Benchmark for KIO2F2 (Pca21)

Formation energy. In the lab it is -876.6 kJ/mol, or -1.514 eV/atom (formation enthalpy, single crystal, 298 K). Calculations give -1.55 eV/atom with SevenNet-l3i5 (machine-learned potential), -1.434 eV/atom with PBE0, -1.55 eV/atom with r2SCAN, -1.449 eV/atom with HSE06, -1.633 eV/atom with r2SCAN+D4, -1.585 eV/atom with r2SCAN+rVV10 and -1.565 eV/atom with PBEsol.

Volume. In the lab it is 17.53 Å³/atom (diffraction). Calculations give 17.12 Å³/atom with r2SCAN+D4, 17.47 Å³/atom with r2SCAN, 18.53 Å³/atom with SevenNet-l3i5 (machine-learned potential), 18.29 Å³/atom with PBE0, 16.7 Å³/atom with r2SCAN+rVV10, 18.29 Å³/atom with HSE06 and 17.29 Å³/atom with PBEsol.